* Mo3PtS7Te in Pm, ε_[100] = -1.2%, uniaxial: GFN1-xTB (tight binding) (remark: doubtful: it relaxed to a cell whose proportions differ from the given one's by over 8%) volume 18.6 Å³ per atom
* chalcopyrite CuGaS2 in I-42d, ε_[100] = +0.75%, uniaxial: rSCAN calculated band gap 1.23 eV [observed: unstrained CuGaS2 (chalcopyrite, I-42d): band gap 2.43 eV]
* C2Si3 in Imma: r2SCAN (remark: doubtful) density of states within about 0.2 eV of the Fermi level 0.163 states/eV per atom
* O4Rb3Sb in Imm2: HSE06+BSE binding energy of the lowest direct exciton 1.631 eV, energy of the lowest bright exciton 3.019 eV